DFT results

formula  space group  case  functional  volume [Å^3/atom]  expt.
wurtzite cadmium sulfide  -  at a pressure of 1.5 GPa  DFT-LDA  23.3  CdS (P63mc) at ambient pressure: volume 25.12 Å³/atom (diffraction)
rock-salt ZrN  Fm-3m  -0.75% biaxial strain in the (001) plane  r²SCAN  11.9  unstrained ZrN (Fm-3m): volume 11.99 Å³/atom (diffraction)
wurtzite zinc sulfide  #186  -2% uniaxial strain parallel to [0001]  vdW-DF  21.5  unstrained ZnS (P63mc): volume 19.81 Å³/atom (diffraction)
SrNi$_2$Ge$_2$  #139  -  GGA-PBEsol  17.3  -